DFT results

When the (103) surface of TiV2Tc2 [P4/mmm] is calculated with r2SCAN meta-GGA, the workfunction is 4.16 eV.
When the (213) surface of Pt2Si [I4/mmm] is calculated with r2SCAN meta-GGA, the workfunction is 5.17 eV. Experiment gives Pt2Si (I4/mmm) a work function of 5.6 eV (approximate mid-value of reported values).
When orthorhombic SeTeW [Pnnm] is calculated with the study of doping limits (r2SCAN+rVV10, against HSE06's band edges), the n-type doping limit (E$_{CBM}$ − E$_F$) is -0.84 eV.
When Mg3In2Si3O12 [Pnma] is calculated with HSE06 hybrid DFT, the computed smallest direct gap is 5.47 eV.
When tetragonal Ca$_2$SnTe$_3$ [I4/mmm] is calculated with r2SCAN meta-GGA, the density is 4.92 g/cc, the decomposition energy (negative if stable) is 14 meV atom⁻¹ and the crystal binding energy relative to isolated atoms is 3.73 eV per atom.
When orthorhombic AlAs [Pbam] is calculated with HSE06 hybrid DFT, the computed smallest direct gap is 2.34 eV and the computed energy gap including spin-orbit interaction is 2.19 eV. When AlAs (F-43m) is measured, the band gap is 2.2 eV (298 K). When AlAs (cubic, F-43m) is measured, the smallest direct gap is 2.95 eV.
We ran r2SCAN meta-GGA on orthorhombic Al$_4$CaO$_7$ [Cmcm] and found that its total magnetic moment per atom is 0.00 Bohr magnetons per atom.
When orthorhombic O$_7$PbWY$_2$ [Cmcm] is calculated with r2SCAN meta-GGA, the total magnetic moment per atom is 0.00 Bohr magnetons per atom.
We ran r2SCAN meta-GGA on orthorhombic B$_2$NbV [Cmcm] and found that its shear modulus of elasticity is 221 GPa and its E-modulus is 523 GPa.
We ran r2SCAN meta-GGA on orthorhombic MgSc$_2$Se$_4$ [Cmcm] and found that its average volume per atom is 22.6 Å3/atom.
We ran r2SCAN meta-GGA on the (010) surface of Rb4Ir4Pt4Ge3SiAs4 [C2] (slab: large) and found that its adsorption energy E$_{ads}$ of C at the r2SCAN level is 4.11 eV.
When monoclinic Ge$_2$MoO$_6$ [P2$_1$/c] is calculated with r2SCAN+U (remark: the magnetic order is undecided), the total magnetic moment per atom is 0.22 Bohr magnetons per atom.
When MgTiON [P4/nmm] is calculated with r2SCAN meta-GGA, the density is 4.48 g/cc, the decomposition energy (negative if stable) is 64 meV atom⁻¹, the crystal binding energy relative to isolated atoms is 5.90 eV per atom and the density of states at the Fermi level is 0.21 per eV per atom.
When orthorhombic CdK$_2$O$_2$ [Pbcn] is calculated with r2SCAN meta-GGA, the shear modulus of elasticity is 18 GPa and the E-modulus is 48 GPa.
We ran r2SCAN meta-GGA on monoclinic Ag$_3$O$_4$V [C2/c] and found that its average volume per atom is 14.4 Å3/atom. Experiment gives Ag3O4V (C2/c) a volume of 14.55 Å³/atom (153 K, diffraction).
We ran r2SCAN meta-GGA on tetragonal AsReTaW$_2$ [P4/nmm] and found that its total magnetic moment per atom is 0.00 Bohr magnetons per atom.
We ran r2SCAN meta-GGA on trigonal Cr$_3$S$_6$Ti [P-31c] and found that its largest atomic magnetic moment is 2.75 μ_B, its magnetic polarization J is 0.00 T and its ferromagnetic stabilization energy relative to the lowest competing magnetic order is -7 meV per magnetic atom.
When NbHfO4 [P21/c] is calculated with r2SCAN meta-GGA (remark: the magnetic order is undecided), the total magnetic moment per atom is 0.17 Bohr magnetons per atom.
When orthorhombic CuInS$_4$Ti [Imma] is calculated with r2SCAN meta-GGA, the K$_0$ is 86 GPa.
We ran r2SCAN meta-GGA on dilute-limit Sb incorporation in orthorhombic Ga$_{16}$SbY$_7$ [Amm2] and found that its enthalpy of solution of the dopant is -0.32 eV, its dopant solution enthalpy ΔH$_{sol}$ at the solid solubility limit is 0.99 eV, its ΔV per solute atom is 8.4 Å3 and its solute-vacancy binding energy is 1.18 eV.
We ran r2SCAN+rVV10 on cubic B$_6$Ba [Pm-3m] and found that its shear modulus of elasticity is 141 GPa and its E-modulus is 323 GPa. Experimentally, it has a Young's modulus of 385 GPa (CaB6 type).
We ran r2SCAN meta-GGA on Ba3Ru4Sn13 [Pm-3n] and found that its total magnetic moment per atom is 0.00 Bohr magnetons per atom.
We ran r2SCAN meta-GGA on rocksalt LaO and found that its E$_{form}$ is -3.06 eV per atom.
When rhombohedral Cl$_3$Cr is calculated with r2SCAN+U+rVV10 (remark: the magnetic order is undecided), the total magnetic moment per atom is 0.75 Bohr magnetons per atom. As measured, it has a saturation moment per atom of 0.75 μB (rhombohedral low-temperature phase, in a saturating field, 2 K, magnetization).